DFT results

Task: estimate the r2SCAN meta-GGA result for Mg2IrAl3 (space group P63/mmc).
Answer: formation energy -0.48 eV per atom

Q: What does r2SCAN meta-GGA give for ordered Mg₀.₈Cd₀.₂Ag (space group P4/mmm, No. 123)?
A: The formation energy is -0.19 eV per atom.

Task: estimate the HSEsol result for ordered CuIn₀.₀₆₂₅Ga₀.₉₃₇₅TeS (space group P1, No. 1).
Answer: formation energy -0.54 eV per atom

Q: What does DFT (PBEsol) give for Cr1 N32 Zr31 (space group Pm3̄m, No. 221)?
A: The formation energy is -1.88 eV per atom.

Task: estimate the r2SCAN+rVV10 result for Rb1 Sn1 Te3 (space group P1̄, No. 2).
Answer: formation energy -0.55 eV per atom

Q: What does r2SCAN meta-GGA give for Ca2Si (space group Fm-3m)?
A: The formation energy is -0.55 eV per atom.
Measurements on Ca2Si (Pnma) find a formation enthalpy of -0.5804 eV/atom (powder, 298 K, Knudsen effusion mass spectrometry and microbalance).

Task: estimate the r2SCAN meta-GGA result for palladium monoselenide (space group P4₂/mbc, No. 135).
Answer: formation energy -0.39 eV per atom

Q: What does r2SCAN+rVV10 give for RbLaSe2 (space group R-3m)?
A: The formation energy is -2.09 eV per atom.

Q: What does r2SCAN meta-GGA give for S2 Sc2 Te1 (space group Immm, No. 71)?
A: The formation energy is -1.93 eV per atom.

Q: What does r2SCAN meta-GGA give for ordered Cs₀.₅K₀.₅ClO₄ (space group P2₁/m, No. 11)?
A: The formation energy is -0.71 eV per atom.

Task: estimate the HSE06 hybrid DFT result for double perovskite Ca₂CrWO₆.
Answer: formation energy -2.61 eV per atom

Task: estimate the r2SCANh result for Ag16 C1 Cd8 S32 Si7 (space group Cm, No. 8).
Answer: formation energy -0.54 eV per atom

Task: estimate the HSE06 hybrid DFT result for potassium diuranate (space group P2₁/c, No. 14).
Answer: formation energy -3.06 eV per atom
As measured, K2U2O7 (R-3m) has a formation enthalpy of -3250.5 kJ/mol (298.15 K, solution calorimetry).

Task: estimate the HSE06+D3 result for orthorhombic beryllium silicon nitride.
Answer: formation energy -1.42 eV per atom

Task: estimate the r2SCAN meta-GGA result for N1 Pt32 (space group P4̄3m, No. 215) (spin polarization neglected).
Answer: formation energy 0.06 eV per atom

Q: What does r2SCAN+rVV10 give for Pb31MoSe32 (space group I4/mmm)?
A: The formation energy is -0.63 eV per atom.

Q: What does HSE06 hybrid DFT give for ScSbO4 (space group C2/c)?
A: The formation energy is -2.33 eV per atom.

Task: estimate the r2SCAN+rVV10 result for B2 Li2 Se5 (space group Cmcm, No. 63).
Answer: formation energy -0.58 eV per atom

Task: estimate the r2SCAN meta-GGA result for Cu2 Ge1 Mg1 Se4 (space group I4̄, No. 82).
Answer: formation energy -0.58 eV per atom

Task: estimate the r2SCAN+U result for La8Cu7VO24 (space group Pm-3m).
Answer: formation energy -2.40 eV per atom

Task: estimate the r2SCAN meta-GGA result for In6 Ir1 O12 (space group R3̄, No. 148).
Answer: formation energy -1.59 eV per atom

Q: What does r2SCAN meta-GGA give for Al7 Fe1 O28 Si8 (space group P1, No. 1)?
A: The formation energy is -3.05 eV per atom.

Task: estimate the r2SCAN meta-GGA result for ordered CaSe₀.₂₅S₀.₇₅ (space group Pm3̄m, No. 221).
Answer: formation energy -2.41 eV per atom

Q: What does r2SCAN+rVV10 give for Ag16 Cd7 Ge8 Se24 Ta1 Te8 (space group Cm, No. 8)?
A: The formation energy is -0.26 eV per atom.

Task: estimate the r2SCAN meta-GGA result for Cu2 Mg1 S4 Si1 (space group I4̄2m, No. 121).
Answer: formation energy -0.85 eV per atom

Task: estimate the r2SCAN meta-GGA result for Ba1 Li2 Mg1 O8 P2 (space group P3̄, No. 147).
Answer: formation energy -2.86 eV per atom

Q: What does r2SCAN meta-GGA give for Pd1 Tc3 (space group P6₃/mmc, No. 194)?
A: The formation energy is -0.09 eV per atom.

Q: What does r2SCAN meta-GGA give for Ga3 Mg9 Sr1 (space group C2/m, No. 12)?
A: The formation energy is -0.15 eV per atom.

Q: What does r2SCAN meta-GGA give for Cu1 Ga1 Pd4 (space group C2/m, No. 12)?
A: The formation energy is -0.38 eV per atom.

Q: What does HSE06 hybrid DFT give for Cu1 Ni8 O16 Zn7 (space group C2/m, No. 12)?
A: The formation energy is -1.38 eV per atom.

Task: estimate the r2SCAN+rVV10 result for Fe4 Ni3 (space group P1̄, No. 2).
Answer: formation energy -0.06 eV per atom

Task: estimate the optB86b-vdW result for Mg1 N2 Ti1 (space group R3̄m, No. 166).
Answer: formation energy -1.53 eV per atom